{"formula": "In₂Ga₂As₃Sb", "sg": "Amm2, orthorhombic", "xc": "MACE-MPA-0 (machine-learned potential)", "Debye temperature from elastic constants [K]": 227.4}
{"formula": "Pt3Zn3Al2", "sg": "Pm", "xc": "DFT (PBEsol)", "density of states within about 0.4 eV of the Fermi energy [states/eV per atom]": 0.289}
{"formula": "Zr₂N(100) surface", "sg": "P4₂/mnm, tetragonal", "case": "5.4 Å film", "xc": "DFT (PBEsol)", "mean NN distance [Å]": 2.186, "slab thickness between the outermost nuclei [Å]": 4.110, "minimum distance between any two atoms [Å]": 2.125}
{"formula": "MnSb(11-20) surface", "sg": "P6₃/mmc, hexagonal", "case": "8.0 Å film", "xc": "DFT (PBEsol)", "density of states within about 0.2 eV of the Fermi energy [states/eV per atom]": 0.681, "spin polarisation in the vicinity of the Fermi level [%]": -3.90, "largest on-site spin moment [μ_B]": 3.398}
{"formula": "Mn₉Cu₃C₂N", "sg": "P-3m1, trigonal", "xc": "DFT (PBEsol)", "density of states within about 0.4 eV of the Fermi energy [states/eV per atom]": 0.954, "spin polarisation in the vicinity of the Fermi level [%]": -8.27, "largest on-site spin moment [μ_B]": 1.859, "ΔE_mix vs. Pm-3m Mn₃CuN and Pm-3m Mn₃CuC [meV per atom]": -4.856}
{"formula": "RhAl₃", "sg": "Pm-3m, cubic", "xc": "DFT (PBEsol)", "volume [Å³ per atom]": 14.2}
{"formula": "B4 ZnO", "lab value": "volume 11.90 Å³/atom (293 K, diffraction)", "xc": "DFT (LDA)", "volume [Å³ per atom]": 11.5}
{"formula": "Bi2Sb2Se3Te3", "sg": "Pm", "case": "sheet, 1 layer", "xc": "PET-MAD-S 1.6+D3(BJ) (machine-learned potential)", "energy of cleavage [J m-2]": 0.33}
{"formula": "SnGeTe2", "sg": "P4/mmm", "case": "(110) surface, 12.2 Å film", "xc": "DFT (LDA)", "E_vac − E_CBM [eV]": 4.00}
{"formula": "Y₄P₃N", "sg": "Pm-3m, cubic", "xc": "PET-OMat-S (machine-learned potential)", "Debye temperature from elastic constants [K]": 435.7}
{"formula": "Hf3Ru3BiP2", "sg": "P-6", "xc": "DFT (PBEsol)", "ΔEf [eV per atom]": -0.77}
{"formula": "B20 RuSi", "case": "V_Ru× defect, 32-atom cell, Si-rich", "xc": "DFT (PBEsol)", "energy of formation [eV]": 0.25}
{"formula": "monoclinic CrCl₃", "case": "freestanding sheet, 1 layer", "xc": "hybrid DFT (HSE06)", "ionization potential (IP) [eV]": 8.46}
{"formula": "MgCdZn₂Sn₂O₈", "sg": "Pm, monoclinic", "xc": "DFT (PBE)", "ρ_calc [g cm⁻³]": 5.899, "mean NN distance [Å]": 2.000, "a [Å]": 5.226, "cell length b [Å]": 3.245, "c [Å]": 10.51, "interaxial angle β in the conventional cell [degrees]": 90.25}
{"formula": "cubic BaF2", "sg": "Fm-3m", "case": "neutral Ba vacancy, 24-atom cell", "xc": "DFT (PBEsol)", "mean outward relaxation of the nearest neighbours around the defect [Å]": 0.293, "max. displacement of host atoms [Å]": 0.293}
{"formula": "B2 CoAl", "xc": "DFT (r2SCAN)", "volume [Å³ per atom]": 11.3}
{"formula": "W3S4Se2", "sg": "Cm", "case": "sheet, 4 layers", "xc": "PBE+D3(BJ)", "remark": "doubtful", "E_vac − E_CBM [eV]": 3.40}
{"formula": "Mg₄CdS₅", "sg": "R3m, rhombohedral", "xc": "DFT (PBE)", "a [Å]": 4.060, "c [Å]": 49.69, "ρ_calc [g cm⁻³]": 2.598, "mean NN distance [Å]": 2.472, "minimum distance between any two atoms [Å]": 2.460}
{"formula": "AlTaO₄(100) surface", "sg": "C2/m, monoclinic", "case": "17.4 Å film", "xc": "MACE-MPA-0+D3(BJ) (machine-learned potential)", "γ_surf [J m-2]": 1.62}
{"formula": "rock-salt TiC(001) surface", "sg": "Fm-3m, cubic", "case": "4.3 Å film", "lab value": "TiC (Fm-3m): mean surface energy 1.19 J/m² (polycrystal)", "xc": "DFT (LDA)", "remark": "doubtful: it includes the strain energy of another functional's geometry", "γ_surf [J m-2]": 2.24}
{"formula": "Al₆As₂PSb₃", "sg": "P31m, trigonal", "xc": "PW91", "remark": "doubtful: it includes the strain energy of another functional's geometry", "ΔE_mix vs. P3m1 Al₂AsSb and P3m1 Al₂PSb [meV per atom]": -1.200}
{"formula": "CaAlAs", "sg": "P3m1, trigonal", "xc": "PET-MAD-S 1.6 (machine-learned potential)", "volume [Å³ per atom]": 24.3}
{"formula": "hexagonal close-packed Ti", "lab value": "volume 17.66 Å³/atom (diffraction)", "xc": "EAM (force field)", "volume [Å³ per atom]": 17.7}
{"formula": "PtCoO2", "sg": "R-3m", "case": "(11-20) surface, 8.6 Å film", "lab value": "bulk PtCoO2 (delafossite 3R, R-3m): band gap 0 eV (metallic, no gap)", "xc": "WC", "calculated E_gap [eV]": 0.00}
{"formula": "FePt₂Ni", "sg": "P4/mmm, tetragonal", "case": "Ga_Ni defect, 1 in 8", "xc": "DFT (LDA)", "remark": "not the ground state", "a [Å]": 3.800, "c [Å]": 3.584, "average bond length at the dopant site (12 nearest neighbors) [Å]": 2.669, "relative change in volume per atom [%]": 0.772}
{"formula": "Sn₄C₃Ge", "sg": "R3m, rhombohedral", "xc": "PW91", "density of states within about 0.4 eV of the Fermi energy [states/eV per atom]": 0.147}
{"formula": "WSe₂", "sg": "P6₃/mmc, hexagonal", "case": "under -3% of biaxial strain in the (0001) plane", "lab value": "unstrained WSe2 (P63/mmc): band gap 1.35 eV (295 K, optical absorption and photoresponse)", "xc": "HSE06@PBE", "calculated widest DOS gap near the Fermi level EF [eV]": 1.384, "calculated E_LUMO − E_HOMO [eV]": 1.384}
{"formula": "TiO₂", "sg": "P3₁21, trigonal", "lab value": "TiO2 (anatase, I41/amd): band gap 3.15 eV", "xc": "DFT (PBEsol)", "calculated E_gap [eV]": 3.39}
{"formula": "chalcopyrite ZnGeP₂", "sg": "I-42d, tetragonal", "lab value": "a = 5.465, c = 10.708 Å (chalcopyrite, single crystal), density 4.17 g/cm³ (chalcopyrite)", "xc": "DFT (PBE)", "a [Å]": 5.504, "c [Å]": 10.85, "ρ_calc [g cm⁻³]": 4.038, "mean NN distance [Å]": 2.368, "minimum distance between any two atoms [Å]": 2.363}
{"formula": "Mn₂PdNi", "case": "(110) thin film, about 8 Å thick (on the ordered crystal's own axes)", "xc": "DFT (PBEsol)", "calculated E_gap [eV]": 0.00}
{"formula": "stishovite (SiO₂)", "case": "(001) facet, 5.4 Å film", "lab value": "SiO2 (amorphous): electron affinity 0.9 eV (300 K, approximate)", "xc": "RPBE", "E_vac − E_CBM [eV]": 3.52}
{"formula": "ZrHf₅C₅N", "sg": "Cm, monoclinic", "xc": "DFT (PBE)", "ΔEf [eV per atom]": -1.16}